Calculated properties

Compound; Space group; Case; Functional; Remark; Result; lab value
zirconium germanate; P-4m2; -; PET-OMat-S (machine-learned potential); -; volume 11.0 Å³ per atom; ZrGeO4 (I41/a): volume 10.41 Å³/atom (diffraction)
ZrPtGe; F-43m; -; SCAN; -; bulk modulus 171 GPa; -
indium monosulfide; Pnnm; relaxed from the Pnnm structure; MACE-MPA-0 (machine-learned potential); doubtful: it relaxed to a cell whose proportions differ from the given one's by over 8%; volume 24.9 Å³ per atom; volume 23.29 Å³/atom (diffraction)
scandium tantalate; P-4m2; -; PBEsol; -; hole mass (harmonic mean over directions) 1.185 m_e; -
BaY2Zr; P-6m2; -; r²SCAN; doubtful; mean Fermi velocity 2.680 10⁵ m/s; -
AlB2-type yttrium diboride; -; ε_[11-20] = -1%, uniaxial; LDA; -; "density of states within about 0.2 eV of the Fermi level 0.333 states/eV per atom; mean Fermi velocity 5.999 10⁵ m/s"; -
PdNi; P-3m1; (0001) plane strained biaxially by -1%; revPBE; -; "density of states within about 0.2 eV of the Fermi level 1.884 states/eV per atom; mean Fermi velocity 2.193 10⁵ m/s; spin polarisation near the Fermi level -73.30 %; largest spin moment on one atom 0.840 μB"; -
chromium(III) oxychloride; -; two-dimensional crystal, strained +2.4% along both in-plane axes; r²SCAN; -; largest spin moment on one atom 2.754 μB; -
ordered Zn0.5Cd0.5Sc2Se4; C2; -; PET-MAD-S 1.6 (machine-learned potential); -; energy of formation -1.39 eV per atom; -
ScTaPd6; P4/mmm; ε_[110] = +3%, uniaxial; PBE; doubtful; density of states within about 0.2 eV of the Fermi level 0.254 states/eV per atom; -
ordered Ga1.5Al0.5O3; Cm; -; MACE-MPA-0 (machine-learned potential); -; volume 10.5 Å³ per atom; -
Co4Ta2Nb2Si7; I4/mmm; -; PBE; -; largest spin moment on one atom 0.000 μB; -
zirconium nitride; P6_3/mmc; (11-20) plane strained biaxially by -1.5%; SCAN; doubtful; mean Fermi velocity 4.800 10⁵ m/s; -
In2NSb; R3m; ε_[11-20] = -1.5%, uniaxial; r²SCAN; -; calculated band gap 0.00 eV; -
Mn4FeVO8; C2/m; -; PBE+U; -; "lattice constant a 19.81 Å; lattice constant b 6.252 Å; lattice constant c 5.486 Å; β of the conventional cell 99.80 °"; -
InGa2BN4; Cm; -; HSE06@PBE; -; calculated smallest direct gap 2.304 eV; -